Simulation summary

Crystal	Space group	System	Functional	Remark	Volume [Å³/atom]	lab value
monoclinic Al3GaN2As2	Cm, No. 8	(010) in-plane biaxial strain of -1.5%	PBEsol	-	15	-
trigonal SnCd3Pb2S6	P3m1, No. 156	-	HSE06	-	23	-
orthorhombic Ni2Pb3O5	Cmmm, No. 65	-	rev-vdW-DF2	-	14	-
orthorhombic Cu3PbTe2Se2	Fmm2, No. 42	-	r2SCAN	-	26	-
tetragonal BiTi2Sc2Sb	I4mm, No. 107	-	r2SCAN	-	22	-
Ba2Mg6Si2Ge	Cm	-	PET-OMat-S (machine-learned potential)	-	26	-
trigonal TiTa2Sr3O9	P-3m1, No. 164	-	r2SCAN	-	13	-
rhombohedral Sn2In3Ag3Au4	R3m, No. 160	-	PBEsol	-	22	-
Ta2Ga	I4/mmm	-	HSE06	-	17	-
tetragonal PbZrHf2O8	P-42m, No. 111	-	mBEEF	-	11	-
cubic AlRhRuTi	F-43m, No. 216	-	LDA	-	13	-
orthorhombic Ti3Sb	Cmcm, No. 63	-	r2SCAN	-	18	Ti3Sb (Pm-3n): volume 17.76 Å³/atom (diffraction)
cubic Nb15Ti	Pm-3m, No. 221	(110) in-plane biaxial strain of +0.8%	PBEsol	-	18	-
monoclinic Ga2InNAsP	Pm, No. 6	Pm ordering, 56% unlike pairs	PBEsol	-	19	-
Pb4SnSe3Te2	R-3m	-	GFN1-xTB (tight binding)	-	27	-
rhombohedral BiInS2	R-3m, No. 166	(0001) in-plane biaxial strain of +0.8%	PBEsol	-	25	-
RbCuCrTe2	I-4m2	-	MACE-MPA-0 (machine-learned potential)	-	29	-
rhombohedral HgCd4Se2Te3	R3m, No. 160	+3.6% strain applied along the [11-20] axis	PBEsol	-	32	-
tetragonal NiPt4Fe4	I4/mmm, No. 139	external pressure of 16 GPa	HSE06	-	13	-
orthorhombic Ga2SbAs	Pmn2_1, No. 31	-	PBEsol	-	25	-
Y3Ni	Cmcm	-	PBEsol	-	25	-
naphthalene (C10H8)	-	external pressure of 0.5 GPa	HSE06+D3(BJ)	-	9	C10H8 (P21/c) at ambient pressure: volume 9.50 Å³/atom (80 K, diffraction)
orthorhombic ZrHf2N	Cmmm, No. 65	-	PBEsol	-	17	-
hexagonal GaZnHf4N2	P-6m2, No. 187	-	r2SCAN	-	15	-
hexagonal MgBa5	P-62m, No. 189	-	PBEsol	-	49	-
trigonal silver gallium sulfide	P3m1, No. 156	-	HSE06	-	19	AgGaS2 (I-42d): volume 21.30 Å³/atom (diffraction)
tetragonal AlCu2Ti	P4/mmm, No. 123	-	EAM (force field)	doubtful: it relaxed to a cell whose proportions differ from the given one's by over 8%	15	AlCu2Ti (Fm-3m): volume 13.66 Å³/atom (diffraction)
CsRb3Mn2Sb4	Amm2	-	r2SCAN	-	38	-
monoclinic Hg4Cd3SSe6	Cm, No. 8	-	r2SCAN	-	29	-
monoclinic Mn2Ti7	C2/m, No. 12	(001) in-plane biaxial strain of -0.8%	PBEsol	-	15	-
orthorhombic Ti2Br5F	Amm2, No. 38	-	HSE06+D3	-	29	-
hexagonal Al2NbZr3C2	P-6m2, No. 187	-	r2SCAN	-	17	-